Within AM05, Ba$_{2}$HFCl$_{2}$ [#115] (cell parameters taken from Sr$_{2}$HFCl$_{2}$) is found to have a calculated smallest direct gap of 3.507 eV.

Within DD-PBE0, CH2ClF [P21] (at 1 GPa) is found to have a calculated band gap of 10.59 eV.

Within hybrid DFT (HSE06), RaSrBiAsO6 [R3] (on the lattice of BaSrBiAsO6) is found to have a calculated smallest direct gap of 3.905 eV.

Within TPSS, AlInPd$_{2}$ [#194] is found to have a density of states within about 0.2 eV of the Fermi level of 0.320 states/eV per atom and an energy relative to the P4/mmm structure of 79.30 meV/atom.

Within DFT (r2SCAN), B$_{4}$AlPSb$_{4}$ [#160] is found to have a density of 5.243 g/cm³, a mean distance to the nearest neighbour of 2.228 Å, a lattice constant a of 3.703 Å, a lattice constant c of 47.05 Å and a mean distance from the B site to its 4 nearest neighbours of 2.242 Å.

MgTi$_{2}$ [#139] was studied in hybrid DFT (HSE06), where its density of states within about 0.2 eV of the Fermi level equals 0.344 states/eV per atom and its mean Fermi velocity equals 3.488 10⁵ m/s.

Within WC, Ca2SbI [R-3m] is found to have a hole mass (harmonic mean over directions) of 0.470 m_e.

rocksalt calcia [#225] (ε$_{biax}$ = +2% in the (110) plane) was studied in rigid-ion Morse (force field) (remark: without LO-TO splitting), where its highest zone-center phonon frequency equals 391 cm-1. As measured, unstrained CaO (Fm-3m) has a highest zone-centre phonon of 295 cm⁻¹ (infrared dielectric response).

InCu$_{3}$Ba [#107] (cell parameters taken from BaAg$_{3}$In) was studied in hybrid DFT (HSE06) (remark: without LO-TO splitting), where its highest zone-center phonon frequency equals 127 cm-1.

Within DFT (PBEsol), Ca2BiBr [R-3m] (-1% uniaxial strain along [0001]) is found to have a volume of 31.5 Å³/atom.

Within GAM, ZrCuIn [F-43m] (on the lattice of ZrAuIn) is found to have a lowest optical phonon at the zone centre (negative if imaginary) of 142.0 cm⁻¹.

CdTa$_{2}$O$_{6}$ (cadmium metatantalate) [#12] was studied in DFT (r2SCAN), where its density equals 7.889 g/cm³, its mean distance to the nearest neighbour equals 1.912 Å, its lattice constant a equals 9.972 Å, its lattice constant b equals 3.792 Å, its lattice constant c equals 7.053 Å and its β of the conventional cell equals 115.8 °.

Al$_{3}$Fe$_{2}$Mn [#65] (cell parameters taken from MnFe$_{2}$Ga$_{3}$) was studied in hybrid DFT (HSE06), where its net magnetic moment equals 0.00 μB/atom.

Within HSE12s, Ir$_{2}$NiTa [#119] is found to have a calculated band gap of 0.00 eV.

Within DFT (r2SCAN), HfSc$_{2}$CaO$_{6}$ [#148] is found to have a volume of 14.0 Å³/atom.

Ca$_{4}$TeSe$_{3}$ [#166] was studied in AM05 (remark: doubtful: it includes the strain energy of another functional's geometry), where its formation energy equals -1.89 eV/atom.

CdPt5As [P4/mmm] was studied in hybrid DFT (HSE06), where its formation energy equals -0.41 eV/atom.

Cu$_{2}$SrGe [#166] was studied in N12, where its volume equals 19.9 Å³/atom.

PdPtHf$_{4}$ [#123] was studied in DFT (PBEsol), where its formation energy equals -0.64 eV/atom.

Pt2Mo-type Ni$_{2}$V [#71] was studied in MACE-MPA-0 (machine-learned potential), where its volume equals 11.6 Å³/atom. In experiments on it, the volume is 11.57 Å³/atom (diffraction).

Within PET-OMAD-S (machine-learned potential), Ga$_{2}$In$_{2}$P$_{3}$Sb [#160] (remark: without LO-TO splitting) is found to have a highest zone-center phonon frequency of 350 cm-1.

Within PET-OMat-S (machine-learned potential), Ti$_{4}$C$_{5}$ [#87] (cell parameters taken from Ti$_{4}$N$_{5}$) is found to have a lowest optical phonon at the zone centre (negative if imaginary) of -264.1 cm⁻¹.

Au$_{5}$La [#123] was studied in MS2, where its volume equals 19.8 Å³/atom.

Within RPA@r2SCAN, In$_{3}$Ag$_{2}$Ir [#10] is found to have a formation energy of 0.04 eV/atom.